Computed values

We ran PBEsol on a Cd(Fe) center in MnFe2ZnN [P4/mmm] (1 in every 12 substituted) and found that its substitution energy is 2.70 eV.

When Fr3K2AgSb2 [R-3m] is calculated with PBEsol, the formation energy per atom is -0.36 eV per atom.

We ran r2SCAN on CuCdBi [F-43m] and found that its bulk modulus B is 68 GPa.

When a neutral C(i) center in SrPt6Ga4 [P-6m2] (supercell of 33 atoms) is calculated with r2SCAN, the average DOS within approximately ±0.4 eV of the Fermi level is 0.355 states/eV per atom.

We ran r2SCAN on a S(O) center in La5Si3O [P6_3/mcm] (1 in every 4 substituted) and found that its average DOS within approximately ±0.4 eV of the Fermi level is 0.558 states/eV per atom.

We ran PBEsol on a neutral Vac(In) center in InCoTiSe3 [P2_1/m] (supercell of 36 atoms) and found that its average displacement of first-nearest-neighbor atoms away from the defect site is -0.036 Å and its maximum host-atom displacement is 0.157 Å.

When Zr2PdGa [P4/mmm] is calculated with HSE06, the average DOS within approximately ±0.4 eV of the Fermi level is 0.631 states/eV per atom, the Voigt–Reuss–Hill shear modulus is 35.25 GPa, the Young's modulus (Voigt–Reuss–Hill average) is 96.63 GPa, the elastic tensor component C11 is 134.4 GPa, the elastic tensor component C12 is 111.7 GPa and the elastic tensor component C13 is 115.6 GPa.

We ran PBEsol on the (110) surface of RbAlS2 [Ama2] (10.5 Å film) and found that its ionization potential is 5.46 eV.

We ran HSE06 on a (010) slab of Y3Sc2AlN6 [C2/m] (film thickness 14.7 Å) and found that its calculated Eg is 1.29 eV.

When a film, in (11-20) orientation, of LaIrAs2 (slab thickness of about 10 Å, surface indexed in the ordered cell) is calculated with PBEsol, the unit-cell edge length a is 6.056 Å, the lattice parameter b is 7.039 Å, the mean nearest-neighbor separation is 2.582 Å and the separation of the outermost nuclei along the surface normal is 8.408 Å.

We ran LDA on a (010) slab of CsPdBr3 [C2/m] (film thickness 21.4 Å) and found that its ionization potential is 6.21 eV.

When a P(N) center in MgZr3N [Pm-3m] (1 in every 8 substituted) is calculated with r2SCAN, the average DOS within approximately ±0.4 eV of the Fermi level is 0.558 states/eV per atom.

When a (11-20) slab of WTiSi2C4 [P3m1] (film thickness 6.3 Å) is calculated with rev-vdW-DF2 (remark: doubtful: it includes the strain energy of another functional's geometry), the surface energy per unit area is 2.33 J/m².

When Mg substituting for Pt in 1T-PtSe2 [P-3m1] (11.1% Mg) is calculated with GFN1-xTB (tight binding), the average DOS within approximately ±0.4 eV of the Fermi level is 0.285 states/eV per atom.

We ran HSE06 on a (10-10) slab of BaCa3Pd [P6_3/mmc] (film thickness 21.1 Å) (remark: doubtful: it includes the strain energy of another functional's geometry) and found that its surface energy per unit area is 0.37 J/m².

When NpO2 (Fm-3m) is measured, the band gap is 2.85 eV (film, 295 K, optical absorption). We ran HSEsol on NpO2 (neptunium(IV) oxide) [Fm-3m] and found that its calculated Eg is 2.37 eV.